First-principles data

[r2SCAN+rVV10] double perovskite CeNaCs2Cl6: formation energy = -2.50 eV per atom; vs experimental value: formation enthalpy -2389 kJ/mol, or -2.476 eV/atom (ideal cryolite (elpasolite), cubic, single crystal, 298 K, solution calorimetry with thermochemical cycle)
[r2SCAN+rVV10] Na2B3 in I4/mmm: formation energy = 0.07 eV per atom
[r2SCAN] YZr5C2N in P3m1: formation energy = -0.88 eV per atom
[r2SCAN+rVV10] AgBaO2Cl in Fmmm: formation energy = -1.65 eV per atom
[r2SCAN+U] potassium strontium chromium fluoride (KSrCrF6) in I-4: formation energy = -3.45 eV per atom
[PBE] K6Cs6As2Te3 in R-3m: formation energy = -0.68 eV per atom
[r2SCAN] neptunium ruthenium silicide (NpRu2Si) in Fm-3m: formation energy = -0.44 eV per atom
[r2SCAN] intermetallic Ba2Zn3In in Cm: formation energy = -0.30 eV per atom
[r2SCAN+rVV10] Nb2AsTe2 in R-3m: formation energy = -0.53 eV per atom
[r2SCAN] intermetallic Sc2TiBe3 in P63/mmc: formation energy = 0.02 eV per atom
[PBE] barium nickel tin germanide (Ba6NiSnGe) in Immm: formation energy = -0.31 eV per atom
[r2SCAN+rVV10] potassium copper fluoride (K2CuF4) in P21/c: formation energy = -2.55 eV per atom
[PBEsol] lithium copper zirconium sulfide (LiCuZr2S4) in P2/m: formation energy = -1.37 eV per atom
[HSE06] MgBe2P2 in P-3m1: formation energy = -0.57 eV per atom
[r2SCAN] cesium potassium hafnium oxide (CsKHfO3) in Cmcm: formation energy = -2.72 eV per atom
[r2SCAN+U] titanium fluoride (TiF4) in I4/mmm, spin-unpolarized: formation energy = -3.53 eV per atom; vs experimental value: TiF4 (Pnma): formation enthalpy -1649 kJ/mol (298 K, fluorine bomb calorimetry)
[r2SCAN+U] MnBeSiO4 in I212121: formation energy = -2.72 eV per atom
[r2SCAN] iron nickel arsenide (FeNiAs2) in Pmma: formation energy = -0.18 eV per atom
[r2SCAN] intermetallic Zr2CoAl3 in R-3m: formation energy = -0.55 eV per atom
[r2SCAN+U] manganese tantalum molybdenum oxide (Mn2TaMoO6) in P21/c: formation energy = -2.44 eV per atom
[r2SCAN+rVV10] AcTh2PS4 in P212121: formation energy = -2.24 eV per atom
[r2SCAN] palmierite-type Mo2PbRb2O8: formation energy = -2.12 eV per atom
[r2SCAN+U+rVV10] Fe4Br7F3 in P1: formation energy = -1.26 eV per atom
[r2SCAN+U] rubidium iron palladium fluoride (RbFePdF6) in Pmmm: formation energy = -2.33 eV per atom